Computed values

## vacancy-ordered double perovskite Rb2TiCl6
HSEsol results
calculated energy band gap: 3.52 eV

## Pb2SnF6 (space group Imm2, no. 44)
HSE06 results
calculated energy band gap: 4.58 eV

## Mn2Sb2O5 (space group C2)
r2SCAN+U results
density: 4.50 g/cm^3

## BaCdS2 (space group Pnma, no. 62)
r2SCAN+rVV10 results
formation energy per atom: -1.63 eV atom⁻¹

## NaAlTe2 (space group I4/mcm, no. 140)
HSE06 results
calculated energy band gap: 2.06 eV

## TlAuCl4 (space group I4/mcm, no. 140)
r2SCAN+rVV10 results
density: 5.26 g/cm^3
energy above the convex hull of competing phases: 31 meV per atom
energy of cohesion: 2.67 eV atom⁻¹

## KOsCl6 (space group C2/m, no. 12)
r2SCAN+rVV10 results
calculated energy band gap: 1.14 eV

## K2SiS3 (space group C2/m, no. 12)
r2SCAN+rVV10 results
formation energy per atom: -1.31 eV atom⁻¹

## Bi2VO5 (space group I4mm)
r2SCAN+U+rVV10 results
largest site-resolved magnetic moment: 0.70 Bohr magnetons
magnetic polarization J: 0.00 T
energy of the lowest non-ferromagnetic order relative to the ferromagnetic state: -25 meV per magnetic atom

## Li2Pt (space group Fm-3m, no. 225)
r2SCAN results
cell volume per atom: 17.0 Å3/atom
experiment: Li2Pt (P6/mmm): volume = 13.46 Å³/atom (diffraction)

## Lu2Fe2Ga2C (space group C2/m, no. 12)
r2SCAN results
density: 9.14 g/cm^3
energy above the convex hull of competing phases: -17 meV per atom
energy of cohesion: 4.92 eV atom⁻¹
total density of states (TDOS) at EF: 0.38 per eV per atom

## TiNbO4 (space group Cmmm, no. 65)
PBE results
total magnetic moment per atom: 0.07 μ_B/atom

## V3Fe2Ge3B (space group P63/mcm, no. 193)
PBEsol results
cell volume per atom: 11.8 Å3/atom

## CsBr7 (space group R-3m, no. 166)
HSEsol results
cell volume per atom: 59.1 Å3/atom

## CsCuS (space group Pnma, no. 62)
PBE results
total magnetic moment per atom: 0.00 μ_B/atom

## Mn7SiO12 (space group P42/nmc, no. 137)
r2SCAN+U results
largest site-resolved magnetic moment: 4.35 Bohr magnetons
magnetic polarization J: 1.61 T
energy of the lowest non-ferromagnetic order relative to the ferromagnetic state: 19 meV per magnetic atom